Calculations on Mg3 Sn1 Y4 (space group R-3m) with PET-OMAD-S (machine-learned potential) yield a V/N of 25.9 Å³/atom.
Calculations on O6 Sb2 Se1 (space group Ccce) with MACE-MPA-0 (machine-learned potential) yield a V/N of 13.7 Å³/atom.
Calculations on S6 Ta1 W2 (space group Cm) (uniaxial strain ∥ [010]: -1.6%) with rev-vdW-DF2 yield a V/N of 18.1 Å³/atom.
With r2SCAN, we obtain for Cs4MgCdPb2 (space group C2/m) a V/N of 48.4 Å³/atom.
With HSE06, we obtain for C4 O1 Sn5 (space group Immm) a V/N of 13.7 Å³/atom.
Calculations on molybdenum digermanide (space group P6₂22) with r2SCAN yield a V/N of 15.0 Å³/atom. Measurements on MoGe2 (Pnma) find a volume of 15.65 Å³/atom (diffraction).
Calculations on Ga2 In2 P1 Sb3 (space group P3m1) ((0001) biaxial strain, ε = -1.6%) with PBEsol yield a V/N of 28.6 Å³/atom.
Calculations on Cu2 Ge1 Sr1 Te4 (space group I-42m) with SevenNet-l3i5 (machine-learned potential) yield a V/N of 29.7 Å³/atom.
With PET-MAD-S 1.6 (machine-learned potential), we obtain for Ag1 Al3 Ti1 (space group P3m1) (under an applied pressure of 20 GPa) a V/N of 15.4 Å³/atom.
With r2SCAN, we obtain for Ni5 V1 (space group C2/m) a V/N of 10.7 Å³/atom.
Calculations on Sb1 Sr1 Zr1 (space group I4/mmm) ((001) biaxial strain, ε = +3.6%) with r2SCAN yield a V/N of 31.0 Å³/atom.
With LDA, we obtain for Cu2 Mn1 Pt1 (space group P4/mmm) (under an applied pressure of 5 GPa) a V/N of 12.2 Å³/atom.
With r2SCAN, we obtain for Mg7S5Se2 (space group R-3m) (-1.6% biaxial strain in the (0001) plane) a V/N of 17.9 Å³/atom.
With PET-MAD-S 1.6 (machine-learned potential), we obtain for C6 Hf1 Si2 Ti3 (space group P3m1) a V/N of 12.6 Å³/atom.
Calculations on Ir1 Li1 Se2 (space group P-3m1) (under an applied pressure of 4 GPa) with SCAN+rVV10 yield a V/N of 16.6 Å³/atom.
With r2SCAN, we obtain for wurtzite-stannite Cu₂HgSiSe₄ a V/N of 22.6 Å³/atom.
Calculations on C8 Si4 Ta1 Ti3 (space group R3m) (under an applied pressure of 6 GPa) with PBEsol yield a V/N of 11.4 Å³/atom.
With HSE06, we obtain for Al5NPAs3 (space group Imm2) a V/N of 19.1 Å³/atom.
With r2SCAN+D3(BJ), we obtain for TiVSn2S8 (space group P2/m) (+1% biaxial strain in the (001) plane) a V/N of 21.1 Å³/atom.
With r2SCAN, we obtain for Ru2 Sn1 Y3 (space group P4/mmm) a V/N of 21.8 Å³/atom.
With PBEsol, we obtain for Ag2 Al1 Ga1 Se4 (space group I-4) a V/N of 24.2 Å³/atom.
Calculations on Al8 Ga4 Pd1 Pt1 Y2 (space group I4/mmm) with SevenNet-l3i5 (machine-learned potential) yield a V/N of 18.6 Å³/atom.
Calculations on La2 Ni1 O4 (space group I4/mmm) ((001) biaxial strain, ε = +1%) with MACE-MPA-0 (machine-learned potential) yield a V/N of 13.7 Å³/atom. Measurements on unstrained La2 Ni1 O4 (I4/mmm) find a volume of 13.52 Å³/atom (diffraction).
With SevenNet-0 (machine-learned potential), we obtain for F4 Gd3 Se2 (space group I4/mmm) a V/N of 17.4 Å³/atom.
Calculations on F8 In1 Na5 (space group R-3m) (initialized in the C2/m phase) with PET-MAD-S 1.6 (machine-learned potential) yield a V/N of 14.7 Å³/atom.
With MS0, we obtain for C1 V2 (space group P-3m1) a V/N of 10.7 Å³/atom. In the lab, C1 V2 (Pbcn) shows a volume of 10.99 Å³/atom (diffraction).
Calculations on Co6 Pd1 Pt1 (space group P4/mmm) (uniaxial strain ∥ [110]: +3.6%) with MACE-MPA-0 (machine-learned potential) yield a V/N of 12.4 Å³/atom.
With GFN1-xTB (tight binding), we obtain for Ge1 Si7 Sn4 (space group P3m1) a V/N of 25.2 Å³/atom.
With PBEsol, we obtain for As1 Be1 P1 Rb4 (space group R3m) a V/N of 36.2 Å³/atom.
With PBEsol, we obtain for Al5 In1 Sb6 (space group Pm) ((001) biaxial strain, ε = -0.5%) a V/N of 29.9 Å³/atom.
With BEEF-vdW, we obtain for Ni4 Zn3 (space group I4/mmm) a V/N of 12.4 Å³/atom.
With r2SCAN, we obtain for HfTiO4 (space group Cmmm) a V/N of 11.4 Å³/atom.